Task: estimate the DFT (r2SCAN) result for rock-salt ScN (Fm-3m) (remark: without LO-TO splitting).
Answer: highest optical phonon frequency at Γ 297 cm⁻¹
Experiment gives ScN (Fm-3m) a highest zone-centre phonon of 340.7 cm⁻¹ (film, spectroscopic ellipsometry).

Task: estimate the DFT (r2SCAN) result for YCuAl (P-62m).
Answer: electrical resistivity along the a axis at room temperature 38 μΩ cm and ρ<sub>c</sub>(300 K) 25 μΩ cm